Computed values

cubic P$_2$Si was studied in revPBE, where its lattice constant a equals 5.766 Å. Experimentally, P2Si (Pa-3) has a = 5.691 Å (diffraction). Nb$_5$Si$_3$ (#140) was studied in rev-vdW-DF2, where its lattice constant a equals 6.583 Å and its lattice constant c equals 11.876 Å. In experiments on it, a = 6.56 Å (α, Cr5B3 type).